Formula  Space group  Case  expt.  Theory  Remark  Computed bandgap [eV]
Na2FeRhO6  R3  -  -  PBEsol  -  0.10
Bi5Al3Br12  R32  -  -  r2SCAN+D4  -  1.64
CsNiO2  C2/c  -  -  r2SCAN  -  0.69
Bi2I3Cl3  Fdd2  -  -  LDA  -  2.44
chalcopyrite AISe  -  -  band gap = 1.24 eV (chalcopyrite, direct)  HSE06  -  0.92
TlCrTe2  P-3m1  -  -  r2SCAN  -  0.00
BiCdO2I  P21/m  -  BiCdO2I (alloy, I4/mmm): band gap = 2.52 eV (nanostructure, optical absorption edge)  an optimally tuned hybrid with spin-orbit coupling  -  3.60
KY5Ag4O10  R-3m  -  -  HSE06  -  3.93
ordered LaIn0.5Al0.5O3  R-3  -  -  DD-r2SCANH with spin-orbit coupling  -  6.94
TlI7  Pba2  -  -  HSE06  -  1.29
Ag2SiP2  I-42d  -  -  DD-r2SCANH with spin-orbit coupling  -  0.67
Tl2CdTe4  I-4  -  -  r2SCAN+rVV10  -  0.39
BeCr3O6  P21  -  -  r2SCAN+U  -  0.00
CuAu-ordered GaAlAs2  P-4m2  -  -  r2SCAN+rVV10  -  1.47
Mn16O31  Fmm2  -  -  r2SCAN+U  -  0.21
CsLiSO4 (caesium lithium sulphate)  P63  -  -  DD-r2SCANH with spin-orbit coupling  -  9.96
LiW3Se3  Pmna  -  -  r2SCAN  -  0.00
NaMnF4  P21/c  -  -  HSE06  -  3.89
BaB2O3F2  P31m  -  -  an optimally tuned hybrid with spin-orbit coupling  -  10.62
BaTaSe3  P63/mmc  -  -  r2SCAN  -  0.00
alpha-lithium metagallate  -  -  LiGaO2 (Pna21): optical gap = 5.6 eV (at an unstated temperature, on a sample made by ion exchange)  r2SCAN  -  4.88
LiNiPO4  Imma  -  LiNiPO4 (Pnma): optical gap = 5.1 eV (powder, main absorption edge in diffuse reflectance)  r2SCAN+U  -  3.79
Cs2BiIO6  Fm-3m  -  -  an optimally tuned hybrid with spin-orbit coupling  -  2.46
Be2(BO3)Br  R32  -  -  r2SCAN+rVV10  -  5.53
RbNa2BO3  Pmmn  -  -  HSE06  -  3.31
Ba2NiUO6  Fm-3m  -  -  r2SCAN  -  1.37
LiBaI3  Cmcm  -  -  HSE06  -  4.09
Ba2BiAcO6  Fm-3m  -  -  r2SCAN  -  2.83
AcMgPTe  P21/c  -  -  HSE06  -  1.29
ordered Mg0.5Hg0.5Te  P-4m2  -  -  HSE06  -  1.37
SmZnTl  P63/mmc  -  -  r2SCAN  4f levels left out  0.00
OsNb4N3H2  P-6m2  NM calculation  -  r2SCAN  -  0.00